DFT results

## monoclinic ordered Sr₀.₅Ca₀.₅Ni₂F₆ in C2/m, #12
HSE06 hybrid DFT results
largest spin moment on one atom: 1.791 μB

## rhombohedral Ru₃Co₂Al₅ in R3̄m, #166
PBEsol+DMFT results
largest lasting moment of a d shell in the paramagnet: 0.186 μB
largest instantaneous moment of a d shell: 1.354 μB
mass enhancement of the quasiparticles: 1.293

## Ru4Pd5 in I4/mmm
HSE06 hybrid DFT results
formation energy: 0.16 eV per atom

## tetragonal BaCaBiF in P4/nmm, #129
HSE06 hybrid DFT results
volume: 30.8 Å³ per atom

## orthorhombic Co₂S in Cmcm, #63, at 2 GPa
vdW-DF2 results
density of states within about 0.2 eV of the Fermi level: 1.181 states/eV per atom

## C8H8O2Te2 in P-1, +1% biaxial strain in the (001) plane
HSE06+D3 results
calculated band gap: 1.22 eV

## orthorhombic MgLa₃O in Pmmm, #47
HISS results
remark: without LO-TO splitting
highest zone-center phonon: 306 cm⁻¹

## trigonal ordered Hf₀.₇₅Zr₀.₂₅Se₀.₇₅Te₁.₂₅ in P3m1, #156, at 3 GPa
HSE06+D3(BJ) results
density of states within about 0.4 eV of the Fermi level: 0.151 states/eV per atom

## tetragonal YSc₂ZnN in P4/mmm, #123
MACE-MPA-0 (machine-learned potential) results
bulk modulus: 94 GPa

## Pt5Al6 in Immm
TM results
calculated band gap: 0.00 eV

## 6H-Ba₄Ta₂O₉ in P6₃/m, #176
r2SCAN meta-GGA results
volume: 17.7 Å³ per atom
measured: volume = 17.83 Å³/atom (diffraction)

## TiWO5 in Pmc21, +0.75% uniaxial strain along [100]
vdW-DF2 results
electron effective mass: 0.97 electron masses